Calculated properties

When CoZnO2 [R-3m] (started as R-3m) is calculated with rigid-ion Morse (force field) (remark: not the ground state), the volume is 9.3 Å³/atom.
When AgAl3 [I4/mmm, tetragonal] is calculated with PET-OMat-S (machine-learned potential), the volume is 17.0 Å³/atom.
We ran PBE on ordered Ba0.75Ca0.25Cl2 [Pm-3m, cubic] and found that its volume is 31.6 Å³/atom.
When Co9Mn5 [P3m1, trigonal] is calculated with PBE (remark: doubtful), the volume is 10.6 Å³/atom.
We ran PET-OMat-S (machine-learned potential) on murashkoite (FeP) and found that its volume is 11.3 Å³/atom. In the lab, it shows a volume of 11.80 Å³/atom (diffraction).
When CdTe [P6422] (+2% uniaxial strain along [0001]) is calculated with PBE, the volume is 32.5 Å³/atom. Experiment gives unstrained CdTe (F-43m) a volume of 34.01 Å³/atom (diffraction).
When NaLaHf2O6 [P4/mmm, tetragonal] is calculated with PBEsol, the volume is 13.4 Å³/atom.
When SrZrN2 [R-3m, rhombohedral] (-2.4% biaxial strain in the (0001) plane) is calculated with BLYP, the volume is 14.7 Å³/atom.
When TiMo [R-3m, rhombohedral] (at 6 GPa) is calculated with r²SCAN, the volume is 15.7 Å³/atom.
We ran r²SCAN on Cd2HgF6 [P-3m1] and found that its volume is 13.5 Å³/atom.
We ran PBEsol on ordered ScIn0.5Ga0.5O3 [R3, rhombohedral] (-2.4% biaxial strain in the (0001) plane) and found that its volume is 11.1 Å³/atom.
We ran LDA on Cu [Fm-3m] and found that its volume is 10.8 Å³/atom. As measured, Cu (Fm-3m) has a volume of 11.83 Å³/atom (diffraction).
We ran PBE on HfWN2 [P-6, hexagonal] (+2.25% biaxial strain in the (0001) plane) and found that its volume is 12.1 Å³/atom.
When PbTiO3 [Amm2, orthorhombic] is calculated with PET-OMat-S (machine-learned potential), the volume is 13.0 Å³/atom. As measured, PbTiO3 (P4mm) has a volume of 12.63 Å³/atom (diffraction).
When VO2 [Fm-3m, cubic] (at 6 GPa) is calculated with PBEsol, the volume is 8.5 Å³/atom. In experiments on VO2 (P21/c) at ambient pressure, the volume is 9.79 Å³/atom (diffraction).
When C11b WSi2 is calculated with rSCAN, the volume is 13.4 Å³/atom. Measurements on it find a volume of 13.48 Å³/atom (diffraction).